First-principles data

Compound & Symmetry & System & Theory & Remark & Result & experiment \\
\hline
CO$_2$ & Pnma & at p = 4 GPa & HSE06+D3 & - & lattice parameter b 4.828 Å; cell length c 3.455 Å; density 2.052 g/cm³; ⟨d$_{NN}$⟩ 1.160 Å; shortest bond length from O to its first coordination sphere 1.160 Å; distance from oxygen to the furthest atom in its first coordination sphere 1.160 Å & CO2 (solid, Pa-3) at ambient pressure: density = 1.53 g/cm³ \\
N & C2/m & at p = 2 GPa & HSE06+D3 & - & lattice parameter b 4.541 Å; cell length c 3.377 Å; density 1.389 g/cm³; ⟨d$_{NN}$⟩ 1.101 Å; shortest bond length from N to its first coordination sphere 1.101 Å; distance from nitrogen to the furthest atom in its first coordination sphere 1.101 Å & N2 (solid) at ambient pressure: density = 1.0265 g/cm³ (solid nitrogen) \\
C$_6$H$_9$GaF$_3$NO & P2$_1$/c & - & r2SCAN+D3(BJ) & doubtful: two programs disagree under rVV10 & lattice parameter b 7.549 Å; cell length c 13.79 Å & - \\
Ba4SrCaN2Bi2 & Cmmm & - & r²SCAN & doubtful: two programs disagree under PBEsol & lattice parameter b 11.09 Å; cell length c 5.547 Å & - \\
SnSi$_3$O$_8$ & C2 & +4.5% equibiaxial strain in (001) & PBEsol & doubtful & lattice parameter b 7.504 Å; cell length c 7.206 Å; strain along the (001) plane normal -0.447 % & - \\
C17H13F3O5S & P-1 & at 0.5 GPa & rVV10 & - & lattice parameter b 9.191 Å; cell length c 10.99 Å; density 1.689 g/cm³; ⟨d$_{NN}$⟩ 1.221 Å; shortest bond length from O to its first coordination sphere 1.366 Å; distance from oxygen to the furthest atom in its first coordination sphere 1.610 Å & - \\
InSeF & C2/m & - & r2SCAN+D3(BJ) & - & lattice parameter b 3.854 Å; cell length c 5.957 Å; density 5.561 g/cm³; ⟨d$_{NN}$⟩ 2.297 Å; interaxial angle β in the conventional cell 113.6 deg & - \\
SnO & Pmn2$_1$ & - & r2SCAN+D3(BJ) & doubtful & lattice parameter b 5.743 Å; cell length c 4.042 Å & - \\
AgAl & Cmcm & - & r²SCAN & doubtful & lattice parameter b 10.45 Å & - \\
C$_3$H$_6$S & P2$_1$/c & - & rVV10 & doubtful & lattice parameter b 4.160 Å & - \\
Pb4Sn3S6Se & Cm & +2% uniaxial strain along [010] & HSE06 & - & lattice parameter b 4.271 Å; density 6.498 g/cm³; ⟨d$_{NN}$⟩ 2.793 Å & - \\
Y2Rh2Co & Immm & at 15 GPa & PBEsol & doubtful & lattice parameter b 5.357 Å; cell length c 7.916 Å & - \\
C$_7$H$_5$NO$_5$ & P-1 & - & HSE06+D3 & - & lattice parameter b 8.807 Å; cell length c 9.289 Å; density 1.711 g/cm³; ⟨d$_{NN}$⟩ 1.151 Å; shortest bond length from C to its first coordination sphere 1.078 Å; distance from carbon to the furthest atom in its first coordination sphere 1.463 Å & a = 5.125, b = 8.776, c = 9.267 Å (single crystal, 120 K, single-crystal diffraction, on the paper's own axes) \\
C$_2$H$_7$NS & Cc & at p = 4.5 GPa & HSE06+D3 & doubtful: two programs disagree under rVV10 & lattice parameter b 7.837 Å; cell length c 8.843 Å & C2H7NS (Cc): a = 5.187, b = 9.311, c = 8.847 Å (193 K, X-ray diffraction, on the paper's own axes) \\
C$_2$H$_9$N$_4$O$_4$As & Cc & at p = 0.5 GPa & r2SCAN+D3(BJ) & doubtful: two programs disagree under rVV10 & lattice parameter b 6.621 Å; cell length c 16.19 Å; volume change -2.795 % & - \\
C$_6$H$_{16}$Cu$_2$N$_2$O$_{12}$ & P-1 & at p = 0.5 GPa & r2SCAN+D3(BJ) & - & lattice parameter b 7.201 Å; density 2.202 g/cm³; ⟨d$_{NN}$⟩ 1.137 Å; shortest bond length from O to its first coordination sphere 0.975 Å; distance from oxygen to the furthest atom in its first coordination sphere 1.282 Å; volume change -3.047 % & - \\
C$_{20}$H$_8$S$_2$ & P2$_1$/c & at p = 4.5 GPa & r2SCAN+D3(BJ) & - & lattice parameter b 3.579 Å; cell length c 17.53 Å; density 1.961 g/cm³; ⟨d$_{NN}$⟩ 1.246 Å; shortest bond length from H to its first coordination sphere 1.075 Å; distance from hydrogen to the furthest atom in its first coordination sphere 1.081 Å & C20H8S2 (P21/c): a = 9.659, b = 4.373 Å (single crystal, 173 K, single-crystal X-ray diffraction, on the paper's own axes) \\
C3H5N3O4 & Cc & - & r2SCAN+D3(BJ) & - & lattice parameter b 17.30 Å; cell length c 8.987 Å; density 1.784 g/cm³; ⟨d$_{NN}$⟩ 1.125 Å; interaxial angle β in the conventional cell 90.19 deg; shortest bond length from H to its first coordination sphere 1.023 Å & a = 3.622, b = 17.385, c = 9.026 Å (single crystal, 173 K, single-crystal X-ray diffraction, on the paper's own axes) \\
C8H7SbTe2 & P21 & -1.5% biaxial strain in the (001) plane & r2SCAN+D3(BJ) & - & lattice parameter b 11.08 Å; cell length c 12.08 Å; density 3.179 g/cm³; ⟨d$_{NN}$⟩ 1.313 Å & - \\
VS & Pnma & +1.6% uniaxial strain along [100] & r²SCAN & doubtful & lattice parameter b 3.195 Å & VS (Pnma): a = 5.854, b = 3.31, c = 5.825 Å (diffraction, on the paper's own axes) \\
C8H5ClN4 & P-1 & - & r2SCAN+D3(BJ) & - & lattice parameter b 9.876 Å; cell length c 11.27 Å; density 1.615 g/cm³; ⟨d$_{NN}$⟩ 1.218 Å; shortest bond length from N to its first coordination sphere 1.323 Å; distance from nitrogen to the furthest atom in its first coordination sphere 1.339 Å & a = 3.755, b = 10.098, c = 11.314 Å (187 K, X-ray diffraction, on the paper's own axes) \\
α-CF$_4$ & - & at p = 8 GPa & HSE06+D3 & - & lattice parameter b 3.784 Å; cell length c 7.765 Å; density 3.071 g/cm³; ⟨d$_{NN}$⟩ 1.319 Å; shortest bond length from C to its first coordination sphere 1.319 Å; distance from carbon to the furthest atom in its first coordination sphere 1.320 Å & CF4 (C2/c): a = 8.435, b = 4.32, c = 8.48 Å (diffraction, on the paper's own axes) \\
VAu$_4$ & C2/m & +3% equibiaxial strain in (100) & r²SCAN & - & lattice parameter b 4.111 Å; density 16.06 g/cm³ & - \\
C$_6$F$_6$ & P2$_1$/c & - & r2SCAN+D3(BJ) & doubtful: two programs disagree under rVV10 & lattice parameter b 3.614 Å & - \\